According to HSE06+D3(BJ), rhombohedral Mg2AsPS6 (R3) has a calculated bandgap of 3.30 eV.
At the HSE12 level, cubic Ta-Cu compound TaCu3 (Pm-3m) (constrained to the TaCo3 lattice) shows a calculated bandgap of 0.00 eV.
At the r2SCAN meta-GGA level, MgYPdGa (F-43m) shows a calculated bandgap of 0.00 eV.
At the evGW0@r2SCAN level, monoclinic silver diphosphide (P21/c) ((100)-plane biaxial strain: +2%, cell clamped out of plane) shows a calculated bandgap of 1.16 eV.
At the evGW0@r2SCAN level, triclinic ordered CaAs0.5P3.5 (P1) shows a calculated bandgap of 1.25 eV.
At the r2SCAN meta-GGA level, MgCdSTe (R3m) (+1% biaxial strain in the (0001) plane) shows a calculated bandgap of 1.36 eV.
At the DFT (PBEsol) level, cubic ordered InP0.75As0.25 (P-43m) (constrained to the In4P3Sb lattice) (remark: doubtful: the gap is so narrow that the bands may be crossed or inverted) shows a calculated bandgap of 0.02 eV.
In the lab, LaOBr (P4/nmm) at ambient pressure shows a band gap of 5.35 eV (powder, diffuse reflectance). According to HSE06 hybrid DFT, tetragonal lanthanum oxide bromide (P4/nmm) (at a pressure of 1 GPa) has a calculated bandgap of 5.26 eV.